Calculations on ZrHfSiO6 [P2] (at 0.5 GPa) with HSE06@PBE yield a theoretical direct gap E<sub>g</sub>,dir of 6.484 eV.
In experiments on unstrained BaRuO3 (3C cubic perovskite, Pm-3m), the saturation moment per atom is 0.16 μB. Calculations on cubic perovskite barium ruthenium trioxide [Pm-3m, No. 221] (+2% strain applied along the [111] axis) with DFT-PBEsol (remark: doubtful) yield a total magnetic moment per atom of 0.2 μB per atom.